C8H12O3 (P-1): calculated and measured properties

Volume
- calculated, r2SCAN+rVV10: 8.12 Å³/atom
- experiment: 9.09 Å³/atom (295 K, diffraction)